Calculations on beta-tellurium(I) iodide with revTPSS yield a CBM effective mass of 0.31 m0.
With MS-PBEl, we obtain for Y4Cd2MgZnAs4O4 in I-42m a CBM effective mass of 1.09 m0.
Calculations on palladium incorporated on the rhodium sublattice in CrFeRh4Ga2 in P4/mmm (1 in every 16 substituted) with r2SCAN+rVV10 (remark: doubtful: it includes the strain energy of another functional's geometry) yield a ΔE_sub of 0.51 eV.
Calculations on a (110) film of Y3Zn2Ga (about 8 Å thick, with In for the outermost Ga) with PBEsol yield a computed bandgap of 0.00 eV.
With HSE06, we obtain for CaRhSiN in P4/nmm a computed bandgap of 0.00 eV.
Calculations on a neutral Pd vacancy (7-fold site) in Ca3Pd7Ag2 in C2/m (36-atom cell, from the pure elements) with HSE06 (remark: doubtful: it includes the strain energy of another functional's geometry) yield a defect formation enthalpy ΔHf of 1.46 eV.
With SevenNet-l3i5 (machine-learned potential), we obtain for Y6AsBi2Sb3 in C2 a heat of formation of -1.12 eV atom⁻¹.
With PBEsol, we obtain for tolovkite (IrSbS) in P213 a mean atomic volume of 18.2 Å^3/atom. In experiments on IrSbS (Pca21), the volume is 18.23 Å³/atom (diffraction).
Calculations on TaNb2Mo3 in Cmm2 with HISS yield a near-Fermi-level density of states (DOS, window half-width ≈ 0.2 eV) of 0.626 states/eV per atom.
Calculations on FeIr2 in P-3m1 with HSE06 yield a net spin moment of 1.18 μB per atom.
With MS-PBEl, we obtain for the Hf8Al (001) surface in I4/mmm (t_film = 8.5 Å) a near-Fermi-level density of states (DOS, window half-width ≈ 0.2 eV) of 1.188 states/eV per atom.
With SCAN+rVV10, we obtain for the 4H hexagonal metallic silver (11-20) surface (t_film = 8.6 Å) (remark: doubtful) a near-Fermi-level density of states (DOS, window half-width ≈ 0.2 eV) of 0.138 states/eV per atom.
With optB88-vdW, we obtain for Zn substituting for Ga (next to 1 Ga and 3 Pt) in Y3PtGa3 in P-1 (1 in 12) a near-Fermi-level density of states (DOS, window half-width ≈ 0.4 eV) of 0.736 states/eV per atom.
With r²SCAN, we obtain for magnesium incorporated on the iron sublattice in L12 Fe3Ge (1 in every 24 substituted) a near-Fermi-level density of states (DOS, window half-width ≈ 0.4 eV) of 0.535 states/eV per atom, a spin polarization near the Fermi level of -5.99 %, a total magnetic moment per cell of 56.16 Bohr magnetons and a maximum site-projected spin moment of 2.566 Bohr magnetons.
Calculations on BaSrCd3Hg in R3m with rMS-RPBEl yield a near-Fermi-level density of states (DOS, window half-width ≈ 0.4 eV) of 0.666 states/eV per atom.
With r²SCAN, we obtain for ScFe2CP in Cmcm a computed bandgap of 0.00 eV.
With N12, we obtain for a neutral missing selenium atom in a sheet of Hf3Se2 (hafnium-rich, 20 atoms/cell) a defect formation enthalpy ΔHf of 1.33 eV.
With PET-OMat-S (machine-learned potential), we obtain for Co4PdNi in P3m1 a modulus of rigidity (Hill average) of 82.84 GPa, a VRH Young's modulus of 215.5 GPa, an elastic stiffness coefficient c11 of 310.4 GPa, an elastic stiffness coefficient c12 of 132.8 GPa, an elastic stiffness coefficient c13 of 101.7 GPa and an elastic stiffness coefficient c33 of 329.2 GPa.
With PBEsol, we obtain for chromium incorporated on the iron sublattice in edgarite (Nb3FeS6) (1 in every 4 substituted) a near-Fermi-level density of states (DOS, window half-width ≈ 0.4 eV) of 0.352 states/eV per atom, a spin polarization near the Fermi level of 11.68 %, a total magnetic moment per cell of 5.288 Bohr magnetons and a maximum site-projected spin moment of 2.491 Bohr magnetons.
With HISS, we obtain for Ba2MgAu3Zn4 in P-4m2 a near-Fermi-level density of states (DOS, window half-width ≈ 0.4 eV) of 0.442 states/eV per atom.
With HISS, we obtain for Hf5CdSi4 in P1 (pair in the close arrangement) (remark: doubtful: it includes the strain energy of another functional's geometry) a defect–defect interaction energy (negative if attractive) of 1.477 eV.
With r²SCAN, we obtain for Fe3CoPt2Ni6 in Pm an average bond length from Pt to its 12 closest atoms of 2.573 Å and an average bond length from Co to its 12 closest atoms of 2.524 Å.
Calculations on the (110) surface of CoV in Pm-3m (6.1 Å film) with PBEsol yield a work function of 4.54 eV.
With SevenNet-0 (machine-learned potential), we obtain for Cs4IrS3O in P1 (remark: not the ground state) a modulus of rigidity (Hill average) of 6.10 GPa, a VRH Young's modulus of 15.80 GPa, a maximum zone-centre vibrational frequency of the computational cell of 669.2 cm-1, a mixing enthalpy with respect to C2/m Cs4IrO4 and C2/m Cs4IrS4 of 46.71 meV atom⁻¹, a polycrystalline Poisson's ratio ν (Hill average) of 0.295 and an aggregate compressional wave velocity VP of 2.148 km s⁻¹.